Calculated properties

Formula & Symmetry & Case & Functional & Remark & Result & experimental value \\
\hline
tetragonal CoHfSi & P4/nmm & - & SevenNet-l3i5 (machine-learned potential) & - & incompressibility 192 GPa & - \\
Ba2AgIn2 & C2/m & Tl substituting for In (3-fold site), 1 in 12 & r²SCAN & - & D(E) averaged from about 0.4 eV below to about 0.4 eV above E$_F$ 0.542 states/eV per atom & - \\
InAl4N5 & Imm2 & - & optB88-vdW & - & calculated largest eigenvalue gap in the neighborhood of the Fermi level 2.350 eV; calculated energy gap between occupied and unoccupied states 2.350 eV & Al0.8In0.2N (alloy, P63mc): band gap 4.24 eV (film, along c, 300 K, spectroscopic ellipsometry) \\
Lu8C3N & R-3m & - & BEEF-vdW & doubtful: it includes the strain energy of another functional's geometry & formation enthalpy -0.56 eV per atom & - \\
tetragonal PtCo$_2$Fe$_{13}$ & P4/mmm & - & PBEsol & - & incompressibility 204 GPa & - \\
orthorhombic Pb$_3$SeTe$_2$ & Pmmn & (010) surface plane, 12.7 Å thick layer & HSE12 & - & ionisation energy 4.90 eV & - \\
Ti4TaNbP2 & Amm2 & - & HSE06 & - & calculated band-gap energy 0.00 eV & - \\
monoclinic Pd$_8$Pt$_4$Ba & C2/m & neutral Ar interstitial, relative to the pure elements, supercell of 26 atoms & HSE06 & doubtful: it includes the strain energy of another functional's geometry & E$_{form}$ 4.36 eV & - \\
cubic AlNiMoTa & F$\bar{4}$3m & - & AM05 & doubtful: the average over energy may be far from the value at the Fermi level itself, and can even change the other way & D(E) averaged from about 0.4 eV below to about 0.4 eV above E$_F$ 0.717 states/eV per atom & - \\
TiWMo2Co12 & P-6m2 & Ta substituting for Mo, 1 in 6 & MACE-MPA-0 (machine-learned potential) & - & energy of substitution -0.71 eV & - \\
orthorhombic dicalcium aluminate & Ima2 & Pd substituting for Al (4-fold site), site fraction 1/8 & r²SCAN & - & unit cell dimension a 14.92 Å; b lattice parameter 5.317 Å; c-axis lattice parameter 5.206 Å; average bond length at the dopant site (4 nearest neighbors) 2.009 Å; ΔV$_{atom}$/V$_{atom}$ 1.705 % & - \\
cubic In$_2$AuNa$_3$ & Fd$\bar{3}$m & neutral missing Au atom, relative to the pure elements, supercell of 24 atoms & PBEsol & - & E$_{form}$ 1.49 eV & - \\